HfVN2 (P-6m2) by DFT (PBEsol) → mean atomic volume 12 Å³/atom
VRh2Sn (I4/mmm, No. 139), +0.5% biaxial strain parallel to (001) by SCAN → mean atomic volume 15 Å³/atom; vs measured: unstrained VRh2Sn (I4/mmm): volume = 15.04 Å³/atom (diffraction)
ordered Zr0.5Ti2.5N2O3 (Cm, No. 8), -0.5% biaxial strain parallel to (001) by MACE-MPA-0+D3(BJ) (machine-learned potential) → mean atomic volume 12 Å³/atom
Fe6Co6PtNi (P4mm, No. 99), pressure: 4 GPa by DFT (PBE) → mean atomic volume 12 Å³/atom
ScBiAl2O6 (P4/mmm, No. 123) by DFT (r2SCAN) → mean atomic volume 10 Å³/atom
ordered Zn0.5Cd0.5Al2O4 (F-43m, No. 216) by DFT (PBEsol) → mean atomic volume 10 Å³/atom
Sn3SeTe2 (C2/m, No. 12) by DFT (r2SCAN) → mean atomic volume 31 Å³/atom
B2 ScRu (Pm-3m) by CHGNet 0.3.0 (machine-learned potential) → mean atomic volume 17 Å³/atom; vs measured: volume = 16.43 Å³/atom (diffraction)
SnGe2 (P3m1, No. 156) by PET-OMAD-S (machine-learned potential) → mean atomic volume 27 Å³/atom
Ce2S2Te (P-3m1) by SevenNet-0 (machine-learned potential) → mean atomic volume 29 Å³/atom
ordered MoS1.25Se0.75 (P3m1, No. 156) by PBE+D3(BJ) → mean atomic volume 18 Å³/atom
rock-salt scandium mononitride (Fm-3m, No. 225), -1% biaxial strain parallel to (001) by DFT (PBEsol) → mean atomic volume 11 Å³/atom; vs measured: unstrained ScN (Fm-3m): volume = 11.46 Å³/atom (diffraction)
Tb2NdMn11B4 (P6/mmm) by DFT (PBE) → mean atomic volume 13 Å³/atom
HfTaCN (P4/mmm, No. 123) by PET-MAD-S 1.6 (machine-learned potential) → mean atomic volume 11 Å³/atom
GeSSe (Imma) by PET-OMat-S (machine-learned potential) → mean atomic volume 22 Å³/atom
Ag5NiSn2 (Pm, No. 6), -0.5% biaxial strain parallel to (100) by SevenNet-0 (machine-learned potential) → mean atomic volume 18 Å³/atom